Calculated properties

- In3Ga4Sb7 [R3m]: PET-OMat-S+D3(BJ) (machine-learned potential) E_f 0.0 eV per atom
- LiZnSO₄F [C2/c]: BEEF-vdW atomic volume 12 Å³/atom
- ε-Hf₃N₂: hybrid DFT (HSE06) E_f -1.5 eV per atom
- KNa2POS3 [Cm]: SevenNet-l3i5 (machine-learned potential) atomic volume 23 Å³/atom
- face-centered cubic gold, (111) biaxial strain, ε = -1.5%: DFT (PBEsol) phonon resistivity ρph perpendicular to c at T = 300 K 2.181 μΩ·cm, phonon-limited electrical resistivity ρc at 300 K 2.469 μΩ·cm, λ 0.161, electron MFP at 300 K 38.14 nm; vs measured: unstrained Au (Fm-3m): resistivity = 2.3 μΩ cm (bonding wire), electron–phonon coupling constant = 0.13 (femtosecond pump-probe reflectivity); unstrained Au (fcc, Fm-3m): resistivity = 2.35 μΩ cm (293 K)
- BiNbO4 [C2]: r²SCAN+SOC computed lowest direct bandgap 3.159 eV; vs measured: BiNbO4 (P-1): band gap = 3.36 eV (powder, diffuse reflectance)
- Ti₄NiAl [I422]: rMS-RPBEl atomic volume 16 Å³/atom
- Sr₂Cu₂TiSe₅ [C2/m]: DFT (PBEsol) B0 54 GPa
- CaLuTeSe [R3m]: DFT (PBEsol) C13 45.62 GPa, C33 94.08 GPa, C44 52.42 GPa, Drude ħω_p (rms average over x, y and z) 4.042 eV, intraband plasma frequency ωp (E ∥ ab) 4.389 eV, Drude plasma energy ħω_p along the c axis 3.238 eV
- Ga₂TeS [P6₃mc], P = 2 GPa: DD-r²SCANH computed lowest direct bandgap 1.641 eV
- LiCd₂GaSe₄ [I-4]: PET-OMat-S (machine-learned potential) C44 21.54 GPa, isotropic Poisson ratio (VRH) 0.313, polycrystalline longitudinal sound velocity 3.595 km s⁻¹, transverse wave speed cT in a polycrystalline solid 1.874 km s⁻¹, Debye temperature derived from elastic moduli 208.8 K
- In₄NP₂As [Cm]: DFT (r2SCAN) average distance from the In site to its first coordination shell 2.438 Å
- LiBiH₆ [P312]: DFT (r2SCAN) computed electronic band gap 0.0 eV
- cesium hexachloroplutonate(IV) (Cs₂PuCl₆) [P-3m1], +2.4% (11-20) biaxial strain, out-of-plane dimension fixed: DFT (r2SCAN) maximum local spin moment 3.854 μ_B, E_strain 3.447 meV per atom, half-trace of the in-plane stress tensor (compression negative) 0.640 GPa
- TiPt₂S₃Se₃ [Cm]: rVV10 computed electronic band gap 0.4 eV
- BaO4IBr [Aea2]: r²SCAN+D3(BJ)-ATM atomic volume 20 Å³/atom